DFT results

formula, space group, system, experimental value, method, remark, ionization potential [eV]
ordered Cd0.5Mg0.5Te, "P3m1, trigonal", "(11-20) slab, thickness t = 4.6 Å", -, HSE06@PBE, -, 6.3
elpasolite Rb2NaCoF6, -, "(110) slab, thickness t = 6.1 Å", -, r²SCAN, -, 6.3
TlI, -, 2D sheet, -, GGA-PBE, -, 5.3
In3P2Sb, I-4m2, "(100) surface, 6.5 Å film", -, GGA-PBEsol, -, 4.7
CdZn4S4Te, "R3m, rhombohedral", "(010) slab, thickness t = 4.0 Å", -, GGA-PBE, -, 5.9
Al4PAs2Sb, "R3m, rhombohedral", "(11-20) slab, thickness t = 10.2 Å", -, HSEsol, -, 5.5
alpha-SnS, "Pnma, orthorhombic", "2D sheet, 2 layers thick", "SnS (Pnma): ionisation energy = 4.71 eV (single crystal, 300 K, XPS)", r2SCAN+rVV10, -, 4.6
Na2LiGa3S3Se3, "P31m, trigonal", "(10-10) slab, thickness t = 5.6 Å", -, HSE06@PBE, "doubtful: the cells may differ in a second way, such as a distortion that only some of them made, so their differences needn't come from the stated change", 6.1
BiAlO3, C2/m, "(100) surface, 11.8 Å film", -, GGA-PBE, -, 5.9
PbSiC2, "R3m, rhombohedral", "(11-20) slab, thickness t = 6.8 Å", -, GGA-PBEsol, -, 3.8
Sr2ZrTiO6, I4/m, "(100) surface, 8.5 Å film", -, GGA-PBE, -, 5.9
alpha-quartz SiO2, "P3221, trigonal", "(0001) slab, thickness t = 9.1 Å", SiO2 (amorphous): ionisation energy = 9.4 eV, GGA-PBEsol, -, 8.4
Cd2Sn3O8, "C2/m, monoclinic", "(100) slab, thickness t = 10.6 Å", -, SCAN, -, 6.6
GaAlO3, R3c, "(11-20) surface, 4.9 Å film", -, GGA-PBE, -, 6.8
Ga3P2Sb, "P3m1, trigonal", "(11-20) slab, thickness t = 6.0 Å", -, GGA-PBE, -, 5.1
α-LiFeO2-type LiInO2, -, "(110) slab, thickness t = 7.7 Å", -, r²SCAN, -, 5.4
rock-salt PbSe, Fm-3m, "(110) surface, 17.5 Å film", -, HSE06@PBE, -, 5.0
Ge5Si, Imm2, "(010) surface, 12.1 Å film, hydrogen-capped", -, GGA-PBE, -, 4.4
In2O3, "C2/m, monoclinic", "(100) slab, thickness t = 11.6 Å", In2O3 (Ia-3): ionisation energy = 8.15 eV, GGA-PBEsol, -, 6.4
wurtzite GaP, -, "(11-20) slab, thickness t = 3.8 Å", GaP (F-43m): ionisation energy = 6 eV (approximate), GGA-PBEsol, -, 5.8
AlInO3, P63/mmc, "(10-10) surface, 11.3 Å film", -, optB88-vdW, -, 5.9
Hg2ZnTe3, Imm2, "(010) surface, 20.6 Å film", -, HSEsol, -, 5.5
PNbS4, "I-4, tetragonal", "(100) slab, thickness t = 11.3 Å", -, GGA-PBE, "doubtful: the cells may differ in a second way, such as a distortion that only some of them made, so their differences needn't come from the stated change", 6.3
InGa2SbAs2, P3m1, "(11-20) surface, 4.3 Å film", -, r²SCAN, -, 5.3
ZnTiAs2S8, "C2, monoclinic", "2D sheet, 2 layers thick", -, r2SCAN+D3(BJ), -, 6.2
GaSb, -, "(110) film, about 9 Å thick, with Bi for the outermost Sb", -, GGA-PBEsol, -, 4.1
antifluorite Li2Se, -, "(110) slab, thickness t = 12.8 Å", -, r²SCAN, -, 5.5
AlSb, -, "(110) slab, thickness t = 19.6 Å", ionisation energy = 5.22 eV ((110) face), GGA-PBEsol, -, 4.8
α-PbO2-type SnO2, Pbcn, "(001) surface, 7.9 Å film", SnO2 (P42/mnm): ionisation energy = 7.9 eV, HSE06@PBE, -, 8.5
rhombohedral CrCl3, R-3, "sheet, 2 layers", -, optB88-vdW, -, 6.8
WTiMoS6, Cm, "sheet, 2 layers", -, PBE+D3(BJ), doubtful, 6.0
Al4Ga2Te3Se3, -, 2D sheet, -, DFT-LDA, doubtful, 5.6